1. AlPb2NbO6 (Pmm2), in the ScPb2NbO6 lattice: PBE mean nearest-neighbour distance 2.017 Å, average of the 5 shortest interatomic distances from the Al site 2.003 Å
2. Ga5P2As2Sb (Cm), +2% equibiaxial strain in (001): PET-OMAD-S+D3(BJ) (machine-learned potential) volume per atom 22.4 Å³ per atom
3. MnCoAs (Pmm2): PBEsol net magnetic moment μ 0.99 μ_B/atom
4. Ba2Hf2N3Cl3 (P-4m2): LDA (remark: doubtful: the gap is so narrow that the bands may be inverted) conduction-band effective mass 0.46 m_0
5. CuO2 (Cmcm), 20 GPa: LDA theoretical energy band gap 0.00 eV
6. WReS4 (P-6m2), 6 GPa: r2SCAN+rVV10 lattice constant a 3.125 Å, c lattice constant 11.66 Å, ρ 8.393 g/cc, mean nearest-neighbour distance 2.387 Å, average of the 3 shortest interatomic distances from the S site 2.387 Å
7. SiSn (P63/mmc): optB88-vdW near-Fermi-level density of states (DOS, window half-width ≈ 0.2 eV) 0.552 states/eV per atom, ⟨vF⟩ 10.04 10⁵ m/s, ΔE relative to I-4m2 27.99 meV per atom
8. RuCoAl2 (Fm-3m): PBEsol Debye temperature (elastic) 583.9 K
9. SnSi3 (R3m), +1.5% uniaxial strain along [0001]: PBEsol (remark: without LO-TO splitting) highest optical phonon frequency at Γ 453 1/cm
10. ordered GaP0.4As0.6 (R3m), -4.5% equibiaxial strain in (0001): PBEsol theoretical energy band gap 0.57 eV; vs lab value: unstrained GaP0.4As0.6 (alloy, F-43m): band gap 1.91 eV (300 K)
11. rutile SnO2, +1.5% [001] uniaxial strain: PBE average Poisson strain -0.541 %
12. HgCd3S3Se (P3m1): PET-OMat-S+D3(BJ) (machine-learned potential) C44 13.55 GPa
13. WMoN (R3m), 3 GPa: AM05 near-Fermi-level density of states (DOS, window half-width ≈ 0.2 eV) 0.536 states/eV per atom, ⟨vF⟩ 4.139 10⁵ m/s
14. AlN, +3% [11-20] uniaxial strain: MEAM (force field) volume per atom 10.5 Å³ per atom; vs lab value: unstrained AlN (P63mc): volume 10.43 Å³/atom (diffraction)
15. hexagonal InGaO3 (P63/mmc), +3% uniaxial strain along [0001], other dimensions held: PBE theoretical min. direct gap 1.158 eV; vs lab value: unstrained InGaO3 (β-Ga2O3 type, C2/m): band gap 3.3 eV (approximate)
16. HfPtSi2 (Pmn21), +1.5% equibiaxial strain in (100): PBE volume per atom 15.9 Å³ per atom
17. Sr3HfTi2O9 (P4/mmm), -2.4% [001] uniaxial strain: r2SCAN lattice constant a 4.015 Å, c lattice constant 11.61 Å, ρ 6.045 g/cc, mean nearest-neighbour distance 2.113 Å, distance from oxygen to the closest atom in its first coordination shell 1.879 Å, longest O bond length in the first coordination shell 2.031 Å
18. HfVO4 (Cmmm), +2.25% strain along [001], no Poisson relaxation: PBE net magnetic moment μ 0.17 μ_B/atom
19. TaSnS4 (P-6m2): LDA near-Fermi-level density of states (DOS, window half-width ≈ 0.2 eV) 0.482 states/eV per atom
20. HgS (P3221): PBE ρ 6.839 g/cc, mean nearest-neighbour distance 2.374 Å, lattice constant a 4.477 Å, c lattice constant 9.764 Å, average of the 2 shortest interatomic distances from the S site 2.374 Å; vs lab value: density 8.1 g/cm³ (cinnabar), a = 4.146, c = 9.497 Å (cinnabar)
21. Sc2InN3 (I4/mmm), -0.5% equibiaxial strain in (001): PBE frequency of the lowest Γ-point optical mode (negative values denote imaginary frequencies) 132.2 1/cm
22. ordered Ge0.25Si0.75 (Fmm2), -1% [001] uniaxial strain: PBEsol longest Ge bond length in the first coordination shell 2.431 Å, average Poisson strain 0.320 %
23. Mo3ReS8 (Pmm2), +3% strain along [100], no Poisson relaxation: optB88-vdW (remark: doubtful) near-Fermi-level density of states (DOS, window half-width ≈ 0.4 eV) 0.273 states/eV per atom
24. Cu2PbGeSe4 (I-4): PBE lattice constant a 5.894 Å, c lattice constant 12.07 Å, ρ 5.726 g/cc, mean nearest-neighbour distance 2.524 Å
25. SbNbC2, 2D sheet, uniaxial strain of -2.4% in the sheet plane, transverse to the shortest primitive vector: GLLB-SC conduction-band effective mass 0.25 m_0
26. PbSnAs2 (R3m): LDA ρ 8.139 g/cc, mean nearest-neighbour distance 2.861 Å, lattice constant a 3.525 Å, c lattice constant 27.06 Å, average of the 6 shortest interatomic distances from the As site 2.861 Å
27. Au3Sn (Pm-3m): WC (remark: doubtful) ⟨vF⟩ 8.648 10⁵ m/s
28. LiPtCd2 (Fm-3m), on the lattice of LiPtGa2: PBEsol near-Fermi-level density of states (DOS, window half-width ≈ 0.2 eV) 0.276 states/eV per atom, ⟨vF⟩ 11.78 10⁵ m/s, polarization-averaged intraband plasma energy 8.589 eV, orientationally averaged ρλ figure of merit 8.193 10⁻¹⁶ Ω m²
29. CdZnSeTe (R3m): PBEsol heat of formation -0.30 eV/atom
30. HgPbS2 (P4/mmm): PET-MAD-S 1.6 (machine-learned potential) Voigt–Reuss–Hill shear modulus 24.68 GPa, Young's modulus (Voigt–Reuss–Hill average) 65.33 GPa, C11 95.52 GPa, C12 52.94 GPa, C13 38.55 GPa, C33 104.7 GPa
31. ordered Si0.5Ge0.5 (P-3m1), +1.2% equibiaxial strain in (0001): PET-OMat-S (machine-learned potential) (remark: without LO-TO splitting) highest optical phonon frequency at Γ 463 1/cm; vs lab value: Si0.5Ge0.5 (diamond-type random alloy, Fd-3m): highest zone-centre phonon 490 cm⁻¹ (film, 300 K, Raman scattering)
32. InAlO3 (P63/mmc), +0.75% equibiaxial strain in (0001): r2SCAN lattice constant a 3.277 Å, c lattice constant 11.81 Å, ρ 5.739 g/cc, mean nearest-neighbour distance 1.937 Å, distance from oxygen to the closest atom in its first coordination shell 1.871 Å, longest O bond length in the first coordination shell 1.892 Å